First-principles data

DFT-r2SCAN predicts that BiIrTe [P213] has a computed minimum vertical band gap in the presence of SOC of 0.88 eV.
r²SCAN+rVV10 predicts that GaGeTe [R-3m] has a computed minimum vertical band gap in the presence of SOC of 0.46 eV.
DFT-r2SCAN predicts that Ag$_3$AuS$_2$ [I4$_1$32] has a computed minimum vertical band gap in the presence of SOC of 0.58 eV.
DFT-r2SCAN gives reidite-type HfSiO$_4$ a computed minimum vertical band gap in the presence of SOC of 5.57 eV.
r²SCAN+rVV10 predicts that BiAsTeSe2 [R3m] has a computed minimum vertical band gap in the presence of SOC of 0.09 eV.
DFT-r2SCAN predicts that WO3 [Pbcn] has a computed minimum vertical band gap in the presence of SOC of 1.94 eV. Experimentally, WO3 (P21/c) has a smallest direct gap of 3.5 eV (direct optical gap, photoelectrochemical).
r²SCAN+rVV10 gives Ag$_2$BeSnSe$_4$ [I-42m] a computed minimum vertical band gap in the presence of SOC of 0.10 eV.
DFT-r2SCAN gives SrAg$_2$SnS$_4$ [I222] a computed minimum vertical band gap in the presence of SOC of 1.20 eV.
DFT-r2SCAN gives Ag3SI [R3] a computed minimum vertical band gap in the presence of SOC of 1.31 eV. When Ag3SI (α, Im-3m) is measured, the optical gap is 1.47 eV (298 K, quenched, photoacoustic spectroscopy).
DFT-r2SCAN gives MgAu$_2$(SO$_4$)$_4$ [Fdd2] a computed minimum vertical band gap in the presence of SOC of 2.36 eV.
DFT-r2SCAN gives CaPt$_3$O$_6$ [Cmmm] a computed minimum vertical band gap in the presence of SOC of 0.28 eV.
r²SCAN+rVV10 predicts that BiAsSe$_3$ [R3m] has a computed minimum vertical band gap in the presence of SOC of 0.32 eV.
DFT-r2SCAN predicts that Tl$_2$C$_2$O$_4$ [P2$_1$/c] has a computed minimum vertical band gap in the presence of SOC of 3.20 eV.
DFT-r2SCAN predicts that In$_2$WO$_6$ [P4$_2$/mnm] has a computed minimum vertical band gap in the presence of SOC of 2.03 eV.
r²SCAN+rVV10 predicts that GeTe$_2$ [I-42d] has a computed minimum vertical band gap in the presence of SOC of 0.89 eV.
r²SCAN+rVV10 predicts that In$_2$TeS$_2$ [I4$_1$md] has a computed minimum vertical band gap in the presence of SOC of 1.92 eV.
DFT-r2SCAN gives Ba$_2$ZrSnO$_6$ [Fm-3m] a computed minimum vertical band gap in the presence of SOC of 4.84 eV. In the lab, BaZr0.5Sn0.5O3 (alloy, Pm-3m) shows a band gap of 4.2 eV (UV-vis diffuse reflectance at room temperature).
r²SCAN+rVV10 gives Mg$_2$Cd$_2$Te$_3$Se [C2] a computed minimum vertical band gap in the presence of SOC of 1.76 eV.
DFT-r2SCAN gives Ba3YIrO6 [R-3c] a computed minimum vertical band gap in the presence of SOC of 2.26 eV.
DFT-r2SCAN gives Y2Bi2O7 [Cm] a computed minimum vertical band gap in the presence of SOC of 2.09 eV.